{"compound": "HfVInC", "space_group": "P-3m1", "method": "HSE06", "calculated band gap [eV]": 0.0}
{"compound": "LaTaAsO", "space_group": "P4/nmm", "system": "on the lattice of LaTaPO", "method": "HSE06", "calculated band gap [eV]": 0.0}
{"compound": "V2Al", "space_group": "Cmcm", "method": "r2SCAN+D3(BJ)-ATM", "calculated band gap [eV]": 0.0}
{"compound": "Sr2H4SeS3", "space_group": "Cm", "method": "LDA", "calculated band gap [eV]": 2.6}
{"compound": "AlAg8", "space_group": "I4/mmm", "system": "(110) in-plane biaxial strain of +3%", "method": "r2SCAN+SOC", "calculated band gap [eV]": 0.0}
{"compound": "Na7SbO6", "space_group": "R3", "method": "r2SCAN+D3(BJ)-ATM", "calculated band gap [eV]": 2.6}
{"compound": "CaMgAsO4F", "space_group": "C2/c", "method": "HSE06", "calculated band gap [eV]": 6.3}
{"compound": "Bi4O7", "space_group": "P-1", "system": "+1% biaxial strain in the (001) plane", "lab value": "unstrained Bi4O7 (P-1): band gap = 1.89 eV (optical gap quoted from earlier work)", "method": "GW (G0W0@r2SCAN)", "calculated band gap [eV]": 2.3}